Calculated properties

Compound, Space group, Case, Theory, Remark, Result, lab value
monoclinic ordered Zr0.25Hf0.75O2, "P2/m, no. 10", -, r²SCAN, without LO-TO splitting, top zone-centre optical mode 796 cm-1, -
rhombohedral Ti2Ru4PtAl3, "R3m, no. 160", "+3% [0001] uniaxial strain, lateral dimensions fixed", r²SCAN, -, "density of states within about 0.2 eV of the Fermi energy 0.336 states/eV per atom; uniaxial stress (+ tensile, − compressive) 10.05 GPa", -
InNbS3, -, "free-standing 2D crystal, both in-plane lattice constants changed by -0.75%", DFT-LDA, -, mean nearest-neighbour distance 2.380 Å; z_max − z_min of the atomic positions 6.278 Å; shortest In–neighbor distance in the first coordination shell 2.480 Å; largest In–ligand distance in the first coordination shell 2.724 Å, -
HfC, P63mc, started as P63mc (form 2), PET-OMAD-S (machine-learned potential), -, enthalpy of formation -0.29 eV atom⁻¹, "HfC (NaCl-type, Fm-3m): formation enthalpy = -208 kJ/mol"
monoclinic CrFe4Sb10, "P2/m, no. 10", -, GGA-PBE, -, "a 5.827 Å; b 3.281 Å; lattice parameter c 32.94 Å; ∠(a, c) of the conventional cell 90.10 deg", -
tetragonal Ni5Ge2Al3, "P4/mmm, no. 123", -, GGA-PBE, -, enthalpy of formation -0.43 eV atom⁻¹, -
CaPbNb2O6, P4/mmm, -, MACE-MPA-0 (machine-learned potential), -, cell volume per atom 13.5 Å3/atom, -
MgZnSe2, P3m1, -, HSE, -, theoretical min. direct gap 2.651 eV, -
ZrTiSi2, Pmc21, +0.5% uniaxial strain along [001], PET-OMAD-S (machine-learned potential), -, cell volume per atom 16.1 Å3/atom, -
cubic Mg2Sn, -, -, optB88-vdW, -, density of states within about 0.2 eV of the Fermi energy 0.080 states/eV per atom; Voigt–Reuss–Hill shear modulus 29.49 GPa; aggregate Young's modulus Y (VRH) 71.48 GPa; elastic tensor component C11 75.12 GPa; elastic tensor component C12 24.43 GPa; elastic tensor component C44 32.63 GPa, "shear modulus = 34.2 GPa (single crystal, isotropic average of measured single-crystal elastic constants), C11 = 82.4 GPa (300 K), C12 = 20.8 GPa (300 K), C44 = 36.6 GPa"
trigonal ordered In0.5Ga0.5P, "P3m1, no. 156", (0001) in-plane biaxial strain of -1.6%, PBE+D3, -, theoretical energy band gap 0.61 eV, "unstrained In0.5Ga0.5P (alloy, F-43m): band gap = 1.9 eV (295 K)"
trigonal ordered Ga0.25Al0.75N, "P3m1, no. 156", uniaxial strain ∥ [0001]: -1.6%, WC, -, "energy difference ΔE with respect to the unstrained lattice 2.781 meV atom⁻¹; uniaxial stress (+ tensile, − compressive) -5.107 GPa", -
Ta4Co6RhCu, Cm, -1.6% biaxial strain in the (100) plane, GGA-PBEsol, -, a 8.487 Å; b 4.685 Å; lattice parameter c 7.542 Å; ρ 13.78 g/cm^3; mean nearest-neighbour distance 2.444 Å; shortest Co–neighbor distance in the first coordination shell 2.305 Å, -
orthorhombic W6Mo, "Fmmm, no. 69", (010) in-plane biaxial strain of -2%, GFN1-xTB (tight binding), -, energy difference ΔE with respect to the unstrained lattice 22.70 meV atom⁻¹; avg. in-plane stress (+ = tension) -11.12 GPa, -
tetragonal TiRhAl2, "I4/mmm, no. 139", -, SevenNet-0 (machine-learned potential), doubtful, Voigt–Reuss–Hill shear modulus 17.07 GPa; aggregate Young's modulus Y (VRH) 49.40 GPa; elastic tensor component C11 201.6 GPa; elastic tensor component C12 108.3 GPa; elastic tensor component C13 152.6 GPa; elastic tensor component C33 157.0 GPa, -
monoclinic Si2GeN4, "P21/m, no. 11", uniaxial strain ∥ [010]: +1%, PET-OMAD-S+D3(BJ) (machine-learned potential), without LO-TO splitting, top zone-centre optical mode 1008 cm-1, -
ZrO2, C2/m, -, r²SCAN, -, average distance from the Zr site to its first coordination shell 2.097 Å, -
GeZrO3, Pm-3m, -, SevenNet-0 (machine-learned potential), -, cell volume per atom 14.2 Å3/atom, -
cubic TiNF, "F-43m, no. 216", using the HfNF cell parameters, GGA-PBEsol, doubtful, minimum optical phonon frequency ω_min at the Γ point (imaginary modes negative) -158.8 cm-1, -
Tl3GeF7, P4/mbm, -1.6% biaxial strain in the (001) plane, DFT-LDA, -, theoretical min. direct gap 3.347 eV, -
rhombohedral ordered In0.5Ga0.5Se, "R3m, no. 160", uniaxial strain ∥ [1-100]: +4.5%, rev-vdW-DF2, -, "energy difference ΔE with respect to the unstrained lattice 9.916 meV atom⁻¹; uniaxial stress (+ tensile, − compressive) 2.594 GPa", -
tetragonal FeCo2Ni, "P4/mmm, no. 123", (100) in-plane biaxial strain of +1%, DFT-LDA, -, density of states within about 0.2 eV of the Fermi energy 0.911 states/eV per atom; average band velocity magnitude at E_F 3.047 10⁵ m/s; spin polarization near E_F -59.96 %; largest single-site spin moment (m_max) 2.567 μ_B, -
cubic NaBaZrBiO6, "F-43m, no. 216", -, vdW-DF-C09, doubtful, direction-averaged hole mass m_h (harmonic mean) 1.491 mₑ, -
orthorhombic Ga3Al2Sb2As3, "Imm2, no. 44", -, PET-MAD-S 1.6 (machine-learned potential), -, minimum optical phonon frequency ω_min at the Γ point (imaginary modes negative) 55.15 cm-1, -
orthorhombic MgCdZn2O4, "Amm2, no. 38", (001) in-plane biaxial strain of +2.4%, HSE06@PBE, -, theoretical min. direct gap 2.226 eV, -
tetragonal ZrWO5, "I4mm, no. 107", -, DFT-LDA, -, m_e* 0.41 mₑ, -
monoclinic PdNi3Si4, "Pm, no. 6", -, PET-OMat-S (machine-learned potential), -, bulk modulus 158 GPa, -
rhombohedral ScIn3O6, "R3, no. 146", -, SevenNet-0+D3(BJ) (machine-learned potential), without LO-TO splitting, top zone-centre optical mode 583 cm-1, -
hexagonal Mg2Ni, -, -, SCAN, -, density of states within about 0.4 eV of the Fermi energy 0.467 states/eV per atom, -
rhombohedral GaBAsSb, "R3m, no. 160", -, revTPSS, -, theoretical energy band gap 0.00 eV, -
hexagonal Sr2Hg2CTe, "P-6, no. 174", -, SCAN, -, density of states within about 0.4 eV of the Fermi energy 0.240 states/eV per atom, -
orthorhombic SnO, "Pmn21, no. 31", -, optB86b-vdW, without LO-TO splitting, top zone-centre optical mode 472 cm-1, -